DFT results

GFN1-xTB (tight binding) gives CuPt-ordered Ga2PAs a highest Γ-point phonon frequency of the simulation cell of 333.7 cm⁻¹.

PET-OMat-S (machine-learned potential) predicts that a neutral vacancy on the Fe sublattice in tetragonal CuFeSe2 (copper iron selenide) (P-42m) (32-atom cell, μi = μi(pure element)) has a defect formation enthalpy ΔHf of 0.6 eV.

r2SCAN+D3(BJ) predicts that trigonal CuLiClBr (11-20) (P3m1) (11.6 Å thick film) (remark: doubtful: it includes the strain energy of another functional's geometry) has a surface energy of 0.2 J/m^2.

DFT-LDA predicts that orthorhombic HfSiO4 (Cmmm) (remark: doubtful: it includes the strain energy of another functional's geometry) has a formation energy of -3.4 eV atom⁻¹. As measured, HfSiO4 (I41/amd) has a formation enthalpy of -2050 kJ/mol (powder, 298 K, drop solution calorimetry).

PET-OMat-S (machine-learned potential) gives hexagonal intermetallic LaCo3NiZn (P-6m2) a V/N of 15 Å³/atom.

GGA-PBE predicts that a Si dopant on a N site in CuAu-ordered GaAlN2 (substituted fraction x = 1/16) has a net spin magnetization integrated over the cell of 1 μB and a maximum local spin moment of 0.199 μB.

GGA-PBE gives a neutral vacancy on the I sublattice in monoclinic PbLiOI (C2/m) (periodic cell with 24 atoms) an average outward breathing displacement of the defect's nearest neighbours of 0.380 Å and a largest host-atom relaxation distance of 0.649 Å.

GGA-PBE predicts that Ni has an electronic density of states near the Fermi level (within about 0.4 eV) of 1.549 states/eV per atom, a spin polarization near the Fermi level of -68.30 %, a Voigt–Reuss–Hill shear modulus of 94.00 GPa, a VRH Young's modulus of 243.2 GPa, an elastic constant C11 of 275.9 GPa and an elastic constant C12 of 156.5 GPa. As measured, it has a shear modulus of 77 GPa (annealed), a Young's modulus of 205 GPa (bulk), a C11 of 250.8 GPa (single crystal, 298 K) and a C12 of 147.3 GPa (fcc).